DFT results

Q: What does r²SCAN give for the (001) surface of ZrFe4Si2 (P42/mnm) (5.5 Å film)?
A: The surface energy is 2.3 J m⁻².

Task: estimate the r²SCAN result for a neutral vacancy on the lanthanum sublattice (13-fold site) in La3GeN (C2/m, #12) (30-atom cell, from the pure elements).
Answer: formation energy E_f 0.6 eV

Q: What does PBEsol give for ZrNiPt7 (Fmm2)?
A: The D(E) averaged from about 0.4 eV below to about 0.4 eV above E_F is 0.904 states/eV per atom, the spin polarization near the Fermi level is -7.67 %, the highest spin moment of any atom is 0.288 μB and the ZrPt8–ZrNi8 mixing energy (I4/mmm endmembers as reference) is -20.49 meV per atom.

Task: estimate the SevenNet-l3i5 (machine-learned potential) result for iridium on the cobalt site (8-fold site) in Ga3Co4Ge (P4/mmm, #123) (1 in 16).
Answer: substitution energy 0.0 eV

Q: What does HSE06 give for the (101) Bi2CuTi4 surface (I4/mcm, #140) (8.7 Å film) (remark: doubtful: it includes the strain energy of another functional's geometry)?
A: The surface energy is 1.4 J m⁻².

Q: What does LDA give for the (100) Al2Zn2Mg surface (I4/mmm, #139) (11.6 Å film) (remark: doubtful: it includes the strain energy of another functional's geometry)?
A: The surface energy is 1.2 J m⁻².

Q: What does HSE12 give for CuHf3C (Cmcm, #63)?
A: The calculated VBM–CBM gap is 0.0 eV.

Q: What does r²SCAN give for the (110) B2 CoZr surface (Pm-3m, #221) (13.3 Å film) (remark: not the ground state)?
A: The surface energy is 2.0 J m⁻².

Task: estimate the r²SCAN result for a neutral Se vacancy in Tl5Se2I (I4/mcm) (32-atom cell).
Answer: average nearest-neighbor outward relaxation at the defect site -0.027 Å and largest displacement of a host atom 0.142 Å

Task: estimate the PBEsol result for tin on the gallium site in GaRhSr2 (R3m, #160) (1 in 7).
Answer: substitution energy 0.2 eV

Task: estimate the HSE06+D3(BJ) result for In2Se2S3 (C2/m, #12) (remark: doubtful: it includes the strain energy of another functional's geometry).
Answer: In2Se5–In2S5 mixing energy (C2/m endmembers as reference) -3.266 meV per atom

Experiment gives undoped K7NbAs4 (Pmn21) a band gap of 1.8 eV.
Task: estimate the HSE06 result for a neutral K vacancy (3-fold site) in K7NbAs4 (Pmn21) (24-atom cell).
Answer: calculated max. energy gap near E_F 1.343 eV, calculated HOMO-LUMO energy gap ΔE_HL 0.414 eV, total spin magnetic moment of the cell 1 μB and highest spin moment of any atom 0.170 μB

Task: estimate the HSE06 result for Sn2Ti2Sc2N (I4/mmm, #139).
Answer: D(E) averaged from about 0.2 eV below to about 0.2 eV above E_F 0.534 states/eV per atom

Q: What does HSEsol+SOC give for the (11-20) Nb2TaC2 surface (R-3m, #166) (9.4 Å film) (remark: doubtful: it includes the strain energy of another functional's geometry)?
A: The surface energy is 3.7 J m⁻².

Task: estimate the AM05 result for a neutral vacancy on the germanium sublattice in Al3NiSr3Ge2 (P31m, #157) (27-atom cell).
Answer: D(E) averaged from about 0.4 eV below to about 0.4 eV above E_F 0.445 states/eV per atom

Q: What does MS-PBEl give for the (100) BiPd7Te2 surface (I4/mmm, #139) (8.7 Å film)?
A: The calculated VBM–CBM gap is 0.0 eV.